Computed values

compound; space group; system; observed; functional; result
merenskyite (palladium ditelluride); -; -2.4% isotropic strain within the (0001) plane; unstrained PdTe2 (P-3m1): volume = 23.90 Å³/atom (113 K, diffraction); PBE; volume per atom 25 Å3/atom
cubic ZnAl2S4 (zinc thioaluminate); Fd-3m; -; -; PET-OMAD-S (machine-learned potential); "orientation-averaged phonon thermal conductivity at 300 K 12.34 W/m·K; lattice thermal conductivity (κxx + κyy + κzz)/3 at 300 K with one isotope per element 12.56 W/m·K"